crystal  space group  system  experiment  theory  calculated band gap E$_{g}$ [eV]
WMoS$_{2}$Se$_{2}$  Pm  -  WMoS2Se2 (alloy, P63/mmc): optical gap 1.74 eV (nanostructure, UV-Vis absorbance)  DFT-LDA  0.82
1T-HfS$_{2}$  P$\bar{3}$m1  freestanding sheet, layer count 4  HfS2 (P-3m1): band gap 1.96 eV (n-type)  r2SCAN+D3(BJ)  1.54